Calculated properties

compound & space group & system & experiment & method & remark & result \\
\hline
Al3P2As & P3m1 & (11-20) surface, 7.8 Å slab & - & DFT-LDA & - & ionization potential (IP) 5.78 eV \\
gallium monoarsenide (GaAs) & - & (10-10) surface slab, slab thickness of about 10 Å & - & DFT (PBE) & - & CBM depth below vacuum 3.80 eV \\
B2 AuZn & - & - & formation enthalpy -46.1 kJ/mol (298 K) & DFT (PBE) & - & enthalpy of formation -0.21 eV atom⁻¹ \\
GST-124 (GeSb2Te4) & R-3m & (10-11) surface, 7.3 Å slab & - & DFT (PBEsol) & - & calculated energy band gap 0.00 eV \\
SnSi2O6 & C2/c & - & - & MACE-MPA-0 (machine-learned potential) & - & cell volume per atom 12.6 Å^3/atom \\
ordered W0.6Mo0.4 & Fmmm & - & - & DFT (PBEsol) & - & DOS near EF (about ±0.2 eV) 0.505 states/eV per atom \\
KAgBr2 & P-3m1 & (10-10) surface, 7.3 Å slab & - & PBE+D3 & doubtful: it includes the strain energy of another functional's geometry & surface formation energy 0.24 J m⁻² \\
AlGa4AsSb4 & Cm & - & - & DFT (r2SCAN) & - & average distance from Ga to its 4 nearest neighbors 2.614 Å; average distance from Al to its 4 nearest neighbors 2.656 Å \\
W & Im-3m & - & volume 15.85 Å³/atom (298 K, diffraction) & SevenNet-l3i5 (machine-learned potential) & - & cell volume per atom 16.2 Å^3/atom \\
GeC & P63/mmc & sheet, 3 layers & - & DFT-LDA & - & CBM depth below vacuum 4.19 eV \\
elpasolite Cs2KScCl6 & - & - & a = 10.88 Å (elpasolite (cubic K2NaAlF6 type), powder X-ray diffraction) & DFT (PBE) & - & a-axis lattice constant 11.07 Å; crystallographic density Dx 2.756 g/cm³; average distance from each atom to its closest neighbor 2.840 Å; shortest interatomic contact 2.504 Å \\
KO3Br & R3m & (11-20) surface, 9.1 Å slab & - & PET-OMat-S (machine-learned potential) & - & surface formation energy 0.11 J m⁻² \\
niobium(IV) selenide (NbSe2) & P63/mmc & nanosheet, layer count 2 & NbSe2 (P63/mmc): work function 5.9 eV & optB88-vdW & - & electron work function 5.79 eV \\
Cu3Sn & P63/mmc & - & - & DFT (r2SCAN) & - & DOS near EF (about ±0.4 eV) 0.252 states/eV per atom \\
NbWGe2Si2 & Cm & - & - & DFT (PBEsol) & - & DOS near EF (about ±0.2 eV) 0.271 states/eV per atom \\
rutile-type silicon(IV) oxide & - & (100) surface, 10.5 Å slab & SiO2 (phase not stated): mean surface energy 0.287 J/m² (surface free energy in vacuo) & DFT-LDA & doubtful: it includes the strain energy of another functional's geometry & surface formation energy 1.63 J m⁻² \\
TiFe & - & (110) surface slab, thickness ≈ 12 Å, Cr substituted for the outermost Fe & - & DFT-LDA & - & electron work function 4.98 eV \\
NiB & Cmcm & (001) surface, 10.4 Å film & - & DFT (PBEsol) & - & electron work function 5.33 eV \\
W2SSe3 & Pmc21 & - & - & r2SCAN+D3(BJ) & doubtful & electron effective mass 0.69 m0 \\
L12-ordered Fe3Pt & - & neutral Fe vacancy (V_Fe) (site 1 of 2), 32-atom cell, Fe-rich growth conditions & - & MACE-MPA-0 (machine-learned potential) & - & formation energy E_f 1.43 eV \\
Ga2AlAs2Sb & Imm2 & neutral As vacancy (V_As) (next to 2 Al and 2 Ga), supercell size: 30 atoms & - & DFT (PBEsol) & - & average outward breathing displacement of the defect's nearest neighbours -0.398 Å; greatest distance moved by any host atom 0.584 Å \\
Ga3AlP2As2 & R3m & neutral P-on-Ga antisite defect (P_Ga) (next to 3 As and 1 P), 32-atom cell, μi = μi(pure element) & - & DFT (PBEsol) & doubtful & formation energy E_f 2.25 eV \\
BN & F-43m & (110) surface, 6.4 Å film & - & DFT (PBE) & doubtful: it includes the strain energy of another functional's geometry & surface formation energy 2.84 J m⁻² \\
MnFeTe2 & P-3m1 & - & - & PET-OMat-S (machine-learned potential) & without LO-TO splitting & highest Γ-point phonon frequency 202 cm-1 \\
hafnium monosilicide (HfSi) & C2/c & - & HfSi (Pnma): volume 16.97 Å³/atom (diffraction) & DFT (PBE) & - & cell volume per atom 17.1 Å^3/atom \\
In3Ga5Al2Sb10 & Pm & - & - & PET-OMAD-S (machine-learned potential) & - & bulk modulus K 47 GPa \\
WMoGeSi3 & Cm & - & - & PET-MAD-S 1.6 (machine-learned potential) & - & bulk modulus K 187 GPa \\
Mg3Zn3Te5Se & P31m & - & - & PET-OMat-S+D3(BJ) (machine-learned potential) & - & cell volume per atom 29.5 Å^3/atom \\
Ti4BNS2 & P-3m1 & neutral B vacancy (V_B), supercell size: 32 atoms & - & DFT (PBEsol) & - & DOS near EF (about ±0.4 eV) 0.401 states/eV per atom \\
B2 CoFe & Pm-3m & (110) surface, 7.9 Å slab & - & DFT (PBEsol) & - & average distance from each atom to its closest neighbor 2.390 Å; slab thickness between the outermost nuclei 6.014 Å; shortest interatomic contact 2.343 Å \\
Mg2STe & Cm & Bi substituting for Te (site 1 of 2), 12.5% Bi & - & HSE03 & doubtful & total spin magnetic moment of the cell 0.021 Bohr magnetons; largest on-site spin moment 0.002 Bohr magnetons \\
ordered GaTe0.5Se0.5 & P63mc & - & - & r2SCAN+D3(BJ) & - & a-axis lattice constant 3.921 Å; unit cell dimension c 16.53 Å \\